First-principles data

VNi5Cu2 (space group I4/mmm), -1.2% biaxial strain parallel to (001) / DFT (PBEsol) / volume: 11 Å³ per atom
Sr2BiNbO6 (space group C2/m) / DFT (r2SCAN) / volume: 15 Å³ per atom
PbNb6S16 (space group Amm2), at 4 GPa / DFT (r2SCAN) / volume: 21 Å³ per atom
rock-salt beryllium monoxide / DFT (PBEsol) / volume: 6 Å³ per atom [expt.: BeO (P63mc): volume 6.90 Å³/atom (diffraction)]
As10Te3 (space group R-3m), at 1.5 GPa / rev-vdW-DF2 / volume: 23 Å³ per atom
MgMoN2 (space group P63/mmc), -1.5% biaxial strain in the (0001) plane / DFT (PBEsol) / volume: 9 Å³ per atom [expt.: unstrained MgMoN2 (P63/mmc): volume 9.68 Å³/atom (298 K, diffraction)]
Ti3ZrS3Se5 (space group Cm) / rev-vdW-DF2 / volume: 21 Å³ per atom
InAl5PSb5 (space group P3m1) / MACE-MPA-0 (machine-learned potential) / volume: 29 Å³ per atom
CaZrSeO6 (space group P312), -1.6% biaxial strain parallel to (11-20) / hybrid DFT (HSE06) / volume: 13 Å³ per atom
C8H7BrO2Ru (space group P-1), at 4 gigapascals / rVV10 / volume: 10 Å³ per atom [expt.: C8H7BrO2Ru (P-1) at ambient pressure: volume 12.71 Å³/atom (298 K, diffraction)]
EuCuSF (space group P4/nmm), -1% [001] uniaxial strain / PET-OMat-S (machine-learned potential) / volume: 17 Å³ per atom [expt.: unstrained EuCuSF (P4/nmm): volume 16.85 Å³/atom (diffraction)]
Hg2Be2SeTe3 (space group P3m1) / LAK / volume: 29 Å³ per atom
CdHgSSe (space group P3m1), -2.4% biaxial strain parallel to (0001) / TPSS / volume: 28 Å³ per atom
IrNi7 (space group Fm-3m), +3% [001] uniaxial strain / MACE-MPA-0 (machine-learned potential) / volume: 12 Å³ per atom
Ba3Al2O6 (space group I4/mmm) / DFT (r2SCAN) / volume: 15 Å³ per atom
CdHg3Sn2Si2P8 (space group C2) / PET-OMAD-S (machine-learned potential) / volume: 23 Å³ per atom